{"formula": "Ta2RuN", "sg": "No. 187", "xc": "DFT-PBEsol", "electronic density of states near the Fermi level (within about 0.2 eV) [states/eV per atom]": 0.884, "Fermi velocity averaged over the Fermi surface [10⁵ m/s]": 2.932, "directionally averaged bare plasma frequency [eV]": 4.561, "Drude plasma frequency for light polarized in the basal plane [eV]": 5.269, "free-carrier plasma energy in the c direction [eV]": 2.625, "orientationally averaged ρλ figure of merit [10⁻¹⁶ Ω m²]": 8.734}
{"formula": "Ba2Sr2Pd", "sg": "No. 123", "xc": "rMS-RPBEl", "electronic density of states near the Fermi level (within about 0.2 eV) [states/eV per atom]": 0.807}
{"formula": "alpha-titanium", "case": "+1.5% biaxial strain in the (10-10) plane", "xc": "DFT-PBEsol", "electronic density of states near the Fermi level (within about 0.2 eV) [states/eV per atom]": 1.169, "Fermi velocity averaged over the Fermi surface [10⁵ m/s]": 2.652, "directionally averaged bare plasma frequency [eV]": 3.842, "orientationally averaged ρλ figure of merit [10⁻¹⁶ Ω m²]": 11.45, "E_strained − E_unstrained [meV atom⁻¹]": 4.333, "avg. in-plane stress (+ = tension) [GPa]": 2.682, "lab value": "unstrained Ti (P63/mmc): plasma energy = 2.52 eV (Drude fit by eye to infrared optical constants)"}
{"formula": "hcp elemental magnesium", "case": "-3.6% uniaxial strain along [11-20]", "xc": "WC", "electronic density of states near the Fermi level (within about 0.2 eV) [states/eV per atom]": 0.398, "Fermi velocity averaged over the Fermi surface [10⁵ m/s]": 9.423, "directionally averaged bare plasma frequency [eV]": 7.738, "orientationally averaged ρλ figure of merit [10⁻¹⁶ Ω m²]": 9.796, "uniaxial stress (tension positive) [GPa]": -2.248}
{"formula": "TaZr2Mn", "sg": "No. 71", "xc": "hybrid DFT (HSE06)", "electronic density of states near the Fermi level (within about 0.2 eV) [states/eV per atom]": 0.681, "Fermi velocity averaged over the Fermi surface [10⁵ m/s]": 3.808, "isotropic shear modulus μ (Hill approximation) [GPa]": 65.20, "E_VRH [GPa]": 169.5, "ν_VRH": 0.300, "speed of sound (longitudinal, polycrystalline) [km/s]": 4.895}
{"formula": "InGa2N2As", "sg": "Imm2", "xc": "DFT (LDA)", "electronic density of states near the Fermi level (within about 0.2 eV) [states/eV per atom]": 0.130}
{"formula": "D03 Mg3Nd", "xc": "SOGGA", "electronic density of states near the Fermi level (within about 0.2 eV) [states/eV per atom]": 2.464, "Fermi velocity averaged over the Fermi surface [10⁵ m/s]": 1.033, "spin polarisation in the vicinity of the Fermi level [%]": 82.78, "maximum site-projected spin moment [Bohr magnetons]": 3.184, "lab value": "ordered moment = 1.3 μB (for Nd, at 2 K, by neutron diffraction)"}
{"formula": "Mo5Ru3", "sg": "No. 123", "case": "on the lattice of Ta5Ru3", "xc": "r2SCAN+SOC", "electronic density of states near the Fermi level (within about 0.2 eV) [states/eV per atom]": 1.258}
{"formula": "ordered Mo0.25W0.75", "sg": "No. 71", "case": "+1% biaxial strain in the (010) plane", "xc": "HSEsol", "electronic density of states near the Fermi level (within about 0.2 eV) [states/eV per atom]": 0.346, "Fermi velocity averaged over the Fermi surface [10⁵ m/s]": 8.627, "E_strained − E_unstrained [meV atom⁻¹]": 5.618, "avg. in-plane stress (+ = tension) [GPa]": 5.740}
{"formula": "VS2", "sg": "R-3m", "xc": "rMS-RPBEl", "electronic density of states near the Fermi level (within about 0.2 eV) [states/eV per atom]": 0.361, "Fermi velocity averaged over the Fermi surface [10⁵ m/s]": 1.976, "spin polarisation in the vicinity of the Fermi level [%]": 38.22, "maximum site-projected spin moment [Bohr magnetons]": 1.070}
{"formula": "Co3In2Ge", "sg": "Cmmm", "xc": "rev-vdW-DF2", "electronic density of states near the Fermi level (within about 0.2 eV) [states/eV per atom]": 0.703}
{"formula": "BaMgGaSn2", "sg": "No. 119", "xc": "DFT-PBEsol", "electronic density of states near the Fermi level (within about 0.2 eV) [states/eV per atom]": 0.437, "isotropic shear modulus μ (Hill approximation) [GPa]": 10.40, "E_VRH [GPa]": 28.78, "second-order elastic constant C11 [GPa]": 53.94, "second-order elastic constant C12 [GPa]": 32.07, "second-order elastic constant C13 [GPa]": 35.96}
{"formula": "ordered Zr0.5Hf0.5N", "sg": "No. 59", "xc": "optB88-vdW", "electronic density of states near the Fermi level (within about 0.2 eV) [states/eV per atom]": 0.305}
{"formula": "CaLaRu2Sn2", "sg": "No. 99", "xc": "DFT-PBEsol", "electronic density of states near the Fermi level (within about 0.2 eV) [states/eV per atom]": 0.657, "isotropic shear modulus μ (Hill approximation) [GPa]": 32.75, "E_VRH [GPa]": 85.15, "second-order elastic constant C11 [GPa]": 141.7, "second-order elastic constant C12 [GPa]": 62.92, "second-order elastic constant C13 [GPa]": 34.87}
{"formula": "CdNi2AuN", "sg": "No. 123", "xc": "hybrid DFT (HSE06)", "electronic density of states near the Fermi level (within about 0.2 eV) [states/eV per atom]": 0.308}
{"formula": "SrCo2Ge2", "sg": "No. 139", "case": "on the lattice of SrRu2Ge2", "xc": "DFT (r2SCAN)", "electronic density of states near the Fermi level (within about 0.2 eV) [states/eV per atom]": 0.573, "spin polarisation in the vicinity of the Fermi level [%]": -11.88, "maximum site-projected spin moment [Bohr magnetons]": 0.933, "directionally averaged bare plasma frequency [eV]": 4.007, "Drude plasma frequency for light polarized in the basal plane [eV]": 4.347, "free-carrier plasma energy in the c direction [eV]": 3.220}
{"formula": "Nb2Ru", "sg": "No. 164", "xc": "DFT (LDA)", "electronic density of states near the Fermi level (within about 0.2 eV) [states/eV per atom]": 0.497}
{"formula": "LaZr3", "sg": "Pmm2", "xc": "DFT (r2SCAN)", "electronic density of states near the Fermi level (within about 0.2 eV) [states/eV per atom]": 1.170, "Fermi velocity averaged over the Fermi surface [10⁵ m/s]": 2.818, "directionally averaged bare plasma frequency [eV]": 3.473, "orientationally averaged ρλ figure of merit [10⁻¹⁶ Ω m²]": 14.31}
{"formula": "NiCuZnAl", "sg": "F-43m", "case": "on the lattice of PdCuZnAl", "xc": "mBEEF", "electronic density of states near the Fermi level (within about 0.2 eV) [states/eV per atom]": 0.344, "Fermi velocity averaged over the Fermi surface [10⁵ m/s]": 9.247, "maximum site-projected spin moment [Bohr magnetons]": 0.000}
{"formula": "Ru2Al3", "sg": "No. 139", "case": "+1% uniaxial strain along [100]", "xc": "hybrid DFT (HSE06)", "electronic density of states near the Fermi level (within about 0.2 eV) [states/eV per atom]": 0.183, "E_strained − E_unstrained [meV atom⁻¹]": 1.263, "uniaxial stress (tension positive) [GPa]": 3.001}
{"formula": "Al2Ir", "sg": "No. 47", "xc": "optB86b-vdW", "electronic density of states near the Fermi level (within about 0.2 eV) [states/eV per atom]": 0.323}
{"formula": "RhAs", "sg": "P63/mmc", "xc": "DFT (LDA)", "electronic density of states near the Fermi level (within about 0.2 eV) [states/eV per atom]": 0.578, "Fermi velocity averaged over the Fermi surface [10⁵ m/s]": 5.944}
{"formula": "Pt2Te", "sg": "No. 194", "case": "+1.5% uniaxial strain along [1-100]", "xc": "BEEF-vdW", "electronic density of states near the Fermi level (within about 0.2 eV) [states/eV per atom]": 0.498}
{"formula": "TiOsCoGa", "sg": "F-43m", "case": "on the lattice of TiFeCoGa", "xc": "WC", "electronic density of states near the Fermi level (within about 0.2 eV) [states/eV per atom]": 0.210, "Fermi velocity averaged over the Fermi surface [10⁵ m/s]": 2.291, "maximum site-projected spin moment [Bohr magnetons]": 0.000}